{"formula": "Mg6SSe2Te3", "sg": "No. 6", "case": "(100) biaxial strain, ε = +2.4%", "xc": "r2SCAN meta-GGA", "computed band-gap energy [eV]": 2.60}
{"formula": "Y2LuAlO6", "sg": "No. 148", "case": "(10-10) biaxial strain, ε = +2%", "xc": "HSE06 hybrid DFT", "computed band-gap energy [eV]": 5.81}
{"formula": "NaLiCdO2", "sg": "No. 156", "case": "(11-20) biaxial strain, ε = -1.5%", "xc": "r2SCAN meta-GGA", "cell volume per atom [Å³ per atom]": 12.1}
{"formula": "AgMgRhH6", "sg": "F-43m", "xc": "r2SCAN meta-GGA", "computed direct gap E_g,dir [eV]": 3.637}
{"formula": "Sc2AlN3", "sg": "No. 71", "xc": "DFT (PBEsol)", "lowest optical-branch frequency at the BZ center (negative for an imaginary mode) [cm-1]": 125.0}
{"formula": "ZrNi6Al", "sg": "P4/mmm", "xc": "MACE-MPA-0 (machine-learned potential)", "bulk modulus K [GPa]": 175}
{"formula": "NaKH2", "sg": "R3m", "xc": "vdW-DF", "cell volume per atom [Å³ per atom]": 19.4}
{"formula": "CaYAgS3", "sg": "No. 12", "xc": "SG4", "E_form [eV per atom]": -1.56}
{"formula": "rhombohedral BS", "measured": "optical gap 3.1 eV (rhombohedral (r-BS), powder, absorption onset at 400 nm, p-type, UV-vis absorption)", "xc": "rev-vdW-DF2", "computed band-gap energy [eV]": 1.96}
{"formula": "NiPdIn4", "sg": "P4/mmm", "xc": "r2SCAN meta-GGA", "ρ_ab (phonon-limited, 300 K) [μΩ cm]": 5.891, "phonon-limited electrical resistivity ρ_c at 300 K [μΩ cm]": 7.154, "λ": 0.306, "conduction-electron mean free path at 300 K [nm]": 15.68}
{"formula": "IBrCl2", "sg": "P-1", "xc": "HSE06+D3", "distance from Br to its farthest first-shell neighbor [Å]": 2.497}
{"formula": "Mn2Fe2HfZrSi4", "sg": "C222", "xc": "r2SCAN meta-GGA", "electronic DOS in a window of about ±0.4 eV centered on the Fermi energy [states/eV per atom]": 0.422, "degree of spin polarisation around E_F [%]": 17.41, "largest local magnetic moment (spin contribution) [Bohr magnetons]": 2.821}
{"formula": "Ca3Hf2O7", "sg": "No. 139", "xc": "DFT (PBEsol)", "harmonic mean of the directional hole effective masses [m0]": 1.369}
{"formula": "IrNi4Zn5", "sg": "No. 123", "xc": "LAK", "remark": "doubtful: it includes the strain energy of another functional's geometry", "E_form [eV per atom]": -0.18}
{"formula": "MgVN2", "sg": "No. 166", "xc": "RPA@r2SCAN", "E_form [eV per atom]": -1.02}
{"formula": "CeSnO4", "sg": "No. 123", "case": "(001) biaxial strain, ε = -4.5%", "xc": "rev-vdW-DF2", "remark": "without LO-TO splitting", "top zone-centre optical mode [cm-1]": 592}
{"formula": "V2Ga", "sg": "No. 139", "case": "keeping the V2Al lattice", "xc": "r2SCAN+D3(BJ)", "electronic DOS in a window of about ±0.2 eV centered on the Fermi energy [states/eV per atom]": 0.785, "⟨v_F⟩ [10⁵ m/s]": 3.084, "ħω_p (directional average) [eV]": 4.122, "Drude plasma frequency for light polarized in the basal plane [eV]": 4.823, "(ρλ)_avg over directions [10⁻¹⁶ Ω m²]": 10.34, "ab-plane ρ × λ [10⁻¹⁶ Ω m²]": 7.503}
{"formula": "PbCdSn2Te4", "sg": "P2/m", "case": "-0.8% uniaxial strain along [001]", "xc": "PET-OMat-S (machine-learned potential)", "lowest optical-branch frequency at the BZ center (negative for an imaginary mode) [cm-1]": 12.93}
{"formula": "MoPt2", "sg": "No. 71", "case": "(100) biaxial strain, ε = -0.8%", "measured": "unstrained MoPt2 (Immm): volume 14.77 Å³/atom (diffraction)", "xc": "HISS", "cell volume per atom [Å³ per atom]": 14.6}
{"formula": "Nb3In", "sg": "Pm-3n", "case": "-0.5% biaxial strain in the (110) plane", "xc": "DFT (PBEsol)", "lowest optical-branch frequency at the BZ center (negative for an imaginary mode) [cm-1]": 52.25}
{"formula": "VMo3N4", "sg": "No. 187", "case": "under +3.6% shear between [0001] and [1-100]", "xc": "r2SCAN meta-GGA", "remark": "doubtful", "electron-phonon resistivity at 300 K [μΩ cm]": 30.7}
{"formula": "VRh2Sn", "sg": "No. 139", "xc": "r2SCAN+SOC", "computed band-gap energy [eV]": 0.00}
{"formula": "Sc3Mn2Zn", "sg": "No. 123", "xc": "r2SCAN meta-GGA", "remark": "doubtful", "E_form [eV per atom]": -0.20}
{"formula": "MnFe3", "sg": "No. 194", "xc": "DFT (PBEsol)", "remark": "doubtful", "lowest optical-branch frequency at the BZ center (negative for an imaginary mode) [cm-1]": 165.1}
{"formula": "InAu2Sb", "sg": "No. 6", "case": "uniaxially strained by -0.75% along [010]", "xc": "vdW-DF3-opt1", "computed band-gap energy [eV]": 0.00}
{"formula": "NbNi3", "sg": "Pm-3n", "measured": "NbNi3 (Pmmn): formation enthalpy -127.2 kJ/mol (powder, calorimetry)", "xc": "DFT-LDA", "E_form [eV per atom]": -0.25}
{"formula": "Zn2Ge2P3Sb", "sg": "No. 5", "xc": "r2SCAN meta-GGA", "lowest optical-branch frequency at the BZ center (negative for an imaginary mode) [cm-1]": 82.42}
{"formula": "Li2HfP2", "sg": "No. 164", "xc": "DFT (PBEsol)", "E_form [eV per atom]": -0.94}
{"formula": "Rb2InLuS4", "sg": "No. 10", "xc": "SCAN", "remark": "doubtful: it includes the strain energy of another functional's geometry", "E_form [eV per atom]": -1.57}
{"formula": "BeCaSnSiP4", "sg": "No. 82", "xc": "DFT (PBEsol)", "bulk modulus K [GPa]": 67}
{"formula": "CaScCu2Ga2", "sg": "No. 164", "xc": "HSE06 hybrid DFT", "computed band-gap energy [eV]": 0.00}
{"formula": "In4O4I3Br", "sg": "No. 8", "xc": "r2SCAN+D3(BJ)", "remark": "without LO-TO splitting", "top zone-centre optical mode [cm-1]": 605}